1. PbGe₂SiO₈ (C2, No. 5): DFT (PBE) (remark: without LO-TO splitting) highest optical phonon frequency at Γ 1007 cm-1
2. gray tin (Sn), biaxially strained by -1% in the (001) plane: MACE-MPA-0 (machine-learned potential) strain energy Es 0.949 meV atom⁻¹, average in-plane normal stress (+ tensile, − compressive) -0.428 GPa
3. Al₃Ga₅P₄As₄ (R3m, No. 160), biaxially strained by +1% in the (10-10) plane: DFT (PBEsol) calculated band gap 0.8 eV
4. Ti₂ZrO₆ (C222, No. 21): DFT (PBEsol) calculated band gap 3.7 eV
5. Co₂CdO₃ (P2₁/m, No. 11): PBE+U volume 15 Å^3/atom
6. BiSbO4 (I41/a), at 5 GPa: DFT (PBE) lattice parameter a 5.338 Å, unit-cell parameter c 11.37 Å, ρ 8.089 g/cm³, mean NN distance 2.004 Å, min. Bi–1NN distance 2.404 Å, maximum distance from Bi to its first-shell neighbors 2.475 Å
7. Sn2BiTaO6 (R-3): DFT (LDA) volume 14 Å^3/atom
8. zinc-blende AlSb, biaxially strained by +1.5% in the (110) plane: PET-MAD-S 1.6 (machine-learned potential) volume 30 Å^3/atom [observed: unstrained AlSb (F-43m): volume 28.86 Å³/atom (diffraction)]
9. SrBaOS (R3m, No. 160): DFT (LDA) (remark: doubtful: it includes the strain energy of another functional's geometry) formation energy per atom -2.5 eV per atom
10. ZrHfSe₄ (Pc, No. 7): DFT (PBEsol) volume 22 Å^3/atom
11. Sb8Te9 (R-3m): PBE+D3(BJ) formation energy per atom -0.1 eV per atom
12. Tl₂Sr₂NP (Pmmm, No. 47), 1 GPa: DFT (r2SCAN) average DOS within approximately ±0.2 eV of the Fermi level 0.461 states/eV per atom
13. InAlSn₄N₂ (P-6m2, No. 187): DFT (r2SCAN) average DOS within approximately ±0.2 eV of the Fermi level 0.314 states/eV per atom
14. Zn₆SSe₅ (P3m1, No. 156): DFT (LDA) hole eff. mass (directional harmonic avg.) 0.300 m0
15. β-CuCl, [1-100] axis strained uniaxially by +0.8%: DFT (LDA) calculated minimum direct band gap 0.402 eV [observed: unstrained CuCl (F-43m): band gap 3.35 eV (bulk)]
16. GaAlNP (Pmm2), +0.5% biaxial strain in the (010) plane: DFT (PBE) volume 16 Å^3/atom
17. TaBiCs₄Br₁₂ (P-3m1, No. 164): HSEsol calculated band gap 1.8 eV
18. Sc3InN4 (C2/m), +0.75% uniaxial strain along [001]: PET-OMat-S (machine-learned potential) strain energy Es 0.647 meV atom⁻¹, uniaxial stress (tension positive) 2.360 GPa
19. FeInSr₂O₅ (Ima2, No. 46): DFT (r2SCAN) highest spin magnetic moment among all atomic sites 3.990 μ_B
20. V₂PbBaSe₆ (P-6m2, No. 187), 6 GPa: DFT (PBEsol) net magnetic moment μ 0.1 μB/atom
21. Cd₅S₂SeTe₂ (R3m, No. 160), [0001] axis strained uniaxially by -0.75%: DFT (r2SCAN) strain energy Es 0.308 meV atom⁻¹, uniaxial stress (tension positive) -0.441 GPa
22. zinc-blende GaP: DFT (r2SCAN) calculated minimum direct band gap 2.750 eV [observed: smallest direct gap 2.77 eV (298 K, spectroscopic ellipsometry)]
23. TaV2N3 (I4/mmm): DFT (PBEsol) calculated band gap 0.0 eV
24. CuGdBaTe₃ (Cmcm, No. 63): PBE+U formation energy per atom -1.5 eV per atom
25. Al5P3As2 (Cm): DFT (PBEsol) (remark: doubtful) me* 0.32 m0
26. Ta₂VC₃ (P-3m1, No. 164), in the unit cell of HfTa₂C₃: DFT (PBEsol) calculated band gap 0.0 eV
27. WMo (Cmmm), +0.5% uniaxial strain along [001]: EAM (force field) (remark: without LO-TO splitting) highest optical phonon frequency at Γ 264 cm-1
28. ZnCdMgO₃ (P3m1, No. 156): hybrid DFT (HSE06) calculated band gap 1.3 eV
29. PbSiGe2 (Ima2), C2 order: DFT (PBE) (remark: doubtful: it includes the strain energy of another functional's geometry) relative energy vs. P-4m2 ordering 9.396 meV atom⁻¹
30. Ga₂B₂N₃P (Amm2, No. 38): DFT (PBEsol) lattice parameter a 3.011 Å, cell length b 5.925 Å, unit-cell parameter c 9.057 Å, ρ 4.810 g/cm³, mean NN distance 1.758 Å
31. In₆ZrBa (P4/mmm, No. 123), [001] axis strained uniaxially by +1%: DFT (PBEsol) lattice parameter a 4.625 Å, unit-cell parameter c 9.397 Å, ρ 7.578 g/cm³, mean NN distance 3.188 Å, min. Ba–1NN distance 3.271 Å, maximum distance from Ba to its first-shell neighbors 3.439 Å
32. NbTaLi₂O₆ (C2, No. 5), [001] axis strained uniaxially by +1%: PBE0@PBE calculated band gap 6.5 eV